Simulation summary

Calculations on a (0001) slab of 1T-CrSe2 with r2SCAN+rVV10 yield a work function of 6.1 eV. With r²SCAN, we obtain for a (012) slab of orthorhombic Zr4FeN2 (Cmcm) a work function of 3.7 eV. Calculations on the (0001) surface of Nb2CAs MAX phase (P63/mmc) with r²SCAN yield a work function of 5.4 eV. With GGA-PBEsol, we obtain for a (21-1) slab of monoclinic HfTi4N (C2/c) a work function of 3.5 eV. Calculations on a (11-26) slab of rhombohedral KCu3Te3 (R-3) with r²SCAN yield a work function of 4.0 eV. Calculations on a (110) slab of trirutile CuTa2O6 with r²SCAN yield a work function of 6.2 eV. With r2SCAN+rVV10, we obtain for a (211) slab of tetragonal Pt4Au5 (I4/mmm) a work function of 5.3 eV. With r²SCAN, we obtain for a (100) slab of monoclinic Nd3Rh7Sb4 (C2/m) a work function of 3.9 eV. With r²SCAN, we obtain for a (023) slab of orthorhombic Zr4GaC2 (Cmcm) a work function of 3.5 eV. With r²SCAN, we obtain for the (151) surface of CrPt5 (Cmmm) a work function of 5.3 eV. Calculations on the (10-1) surface of Sr2Y3Te6 (C2/m) with r2SCAN+rVV10 yield a work function of 3.2 eV. With r2SCAN+rVV10, we obtain for the (10-10) surface of HfZn3 (P63/mmc) a work function of 4.4 eV. In experiments on Tb (P63/mmc), the work function is 3 eV (quoted in a compiled table of the elements' work functions). Calculations on a (211) slab of bcc Tb with r²SCAN yield a work function of 3.2 eV. Calculations on a (101) slab of orthorhombic ScO (Pmmn) with r²SCAN yield a work function of 3.2 eV. With r²SCAN, we obtain for a (211) slab of CsCl-type GdAl (Pm-3m) a work function of 3.1 eV. With r²SCAN, we obtain for the (010) surface of Mo3B (Cmcm) a work function of 4.7 eV. Calculations on the (001) surface of Dy2Fe15Co2C (C2/m) with r²SCAN yield a work function of 3.8 eV. With r2SCAN+rVV10, we obtain for a (010) slab of orthorhombic Cu3GaTe4 (Pmn21) a work function of 5.5 eV. Calculations on the (11-21) surface of LaAu2Zn3 (P6/mmm) with r²SCAN yield a work function of 3.7 eV. With GGA-PBEsol, we obtain for a (010) slab of orthorhombic Nb5Ge4 (Pnma) a work function of 4.7 eV. Calculations on the (112) surface of Y5Cd4Al (P4/mmm) with r²SCAN yield a work function of 3.4 eV. Calculations on a (110) slab of orthorhombic Ba6Bi3O (Cmc21) with GGA-PBEsol yield a work function of 2.4 eV. Calculations on the (100) surface of Sr4Cd3Tl (I4/mmm) with r²SCAN yield a work function of 2.9 eV. Calculations on the (10-12) surface of Hf2NbC3 (P-3m1) with r²SCAN yield a work function of 3.6 eV. With r²SCAN, we obtain for a (10-12) slab of hexagonal CaIn2 (P63/mmc) a work function of 3.5 eV. With r²SCAN, we obtain for a (023) slab of triclinic Fe13Sn2 (P-1) a work function of 4.6 eV. With r²SCAN, we obtain for the (010) surface of Nb2VC3 (C2/m) a work function of 3.8 eV. Calculations on the (321) surface of ScV2Al4 (I4/mmm) with GGA-PBEsol yield a work function of 4.2 eV. Calculations on the (001) surface of BaInAs (P4/nmm) with r2SCAN+rVV10 yield a work function of 3.0 eV. Calculations on a (11-20) slab of CaCu5-type SrCu5 with r2SCAN+rVV10 yield a work function of 3.7 eV. Calculations on a (001) slab of monoclinic La2RhAu (P21/m) with r²SCAN yield a work function of 2.3 eV. With r²SCAN, we obtain for a (211) slab of tetragonal YPdAu2 (P4/mmm) a work function of 3.9 eV.